Zr2SSeTe2 (#156)
functional: PBE+D3(BJ)
volume: 25.9 Å3/atom

BaAgBi (P63/mmc)
functional: PBE+rVV10L
volume: 33.1 Å3/atom
expt.: volume 32.17 Å³/atom (293 K, diffraction)

AlGaN2 (P3m1), 3 + 3 superlattice
functional: DFT-PBE
volume: 11.2 Å3/atom

RbLaHfZrO6 (#38), 2 + 2 superlattice
functional: DFT-PBE
volume: 14.5 Å3/atom

MnFeNi2Ge2 (#164), 1 + 1 superlattice
functional: DFT-PBE
volume: 12.4 Å3/atom

MgHg2Se3 (#5)
functional: DFT-PBEsol
volume: 24.3 Å3/atom

V2CP MAX phase
functional: PET-OMAD-S (machine-learned potential)
volume: 10.8 Å3/atom

Zr2TaNbC2N2 (#6), 1 + 1 superlattice
functional: DFT-PBEsol
volume: 11.5 Å3/atom

MnCoCuAl (P4mm)
functional: PET-OMat-S (machine-learned potential)
remark: not the ground state
volume: 12.4 Å3/atom

Pt2NiPdSi2 (P-4m2), 1 + 1 superlattice
functional: MACE-MPA-0 (machine-learned potential)
volume: 14.9 Å3/atom

Ti4CN3 (#65)
functional: MACE-MPA-0 (machine-learned potential)
volume: 9.6 Å3/atom

YGaSc4N6 (#13), 2 + 2 superlattice
functional: DFT-PBE
volume: 11.8 Å3/atom